Computed values

Formula; Symmetry; System; Functional; Remark; Result; experimental value
B2 TiAu; Pm-3m, no. 221; -; r²SCAN; -; magnetic moment 0.62 μB/atom; -
TiCrN2; P3m1, no. 156; -; GGA-PBE; -; magnetic moment 0.55 μB/atom; -
triclinic perovskite bismuth nickelate; -; -; PBE+U; -; mean atomic volume 12.3 Å³ per atom; -
In2GaP3; Cc, no. 9; -; SevenNet-0 (machine-learned potential); -; "G_VRH 28.31 GPa; Hill Young's modulus E_H 73.68 GPa; Poisson's ratio (Hill) 0.301; Vickers hardness (empirical model) 4.275 GPa; polycrystalline longitudinal sound velocity 4.725 km s⁻¹; aggregate shear-wave velocity V_S 2.520 km s⁻¹"; -
ScCu2GaO4; P-3m1; -; GGA-PBE; -; compression modulus 140 GPa; -
MnFeCo3Ni3; P4mm, no. 99; (001) biaxial strain, ε_∥ = +2.25%, ε_⊥ = 0; GGA-PBEsol; -; "average nearest-neighbor distance 2.471 angstrom; minimum first-shell distance around Co 2.446 angstrom; maximum first-shell Co–neighbour separation r_max 2.519 angstrom"; -
ScBi2FeO6; R3, no. 146; -; r²SCAN; -; magnetic moment 0.50 μB/atom; -
Al2AsSb; R3m; +3% uniaxial strain along [11-20]; PBE0; -; calculated band gap E_g 1.51 eV; -
ordered Ge0.25Si0.75O2; C2/m, no. 12; -; PBE0@PBE; -; calculated E_g^dir 6.307 eV; -
AlB3N4; Pmm2, no. 25; pressurized to 4 GPa; DFT-LDA; -; calculated band gap E_g 1.76 eV; -
ordered Mg0.25Zn0.75O; Cm, no. 8; (100) plane strained biaxially by -1.2%; rigid-ion Morse (force field); without LO-TO splitting; highest phonon wavenumber at q = 0 (without LO–TO splitting) 661 1/cm; -
cerium (Ce); Im-3m, no. 229; -; DFT-LDA; -; mean atomic volume 23.1 Å³ per atom; Ce (Fm-3m): volume 34.37 Å³/atom (diffraction)
BiRuO3; R3m, no. 160; -; MACE-MPA-0 (machine-learned potential); without LO-TO splitting; highest phonon wavenumber at q = 0 (without LO–TO splitting) 552 1/cm; -
ordered OsGe0.25Si0.75; R3, no. 146; -; DFT-LDA; -; "mass density 14.20 g/cm³; average nearest-neighbor distance 2.376 angstrom; lattice parameter along the a axis 6.690 angstrom; c-axis lattice parameter 8.306 angstrom; ⟨d_NN⟩ (Os site, 13-fold coordination) 2.720 angstrom"; -
Fe3Co8Pd; P2/m, no. 10; -; GGA-PBE; -; magnetic moment 1.73 μB/atom; -
InAl2P3; P3m1, no. 156; -; GGA-PBEsol; -; calculated E_g^dir 1.845 eV; -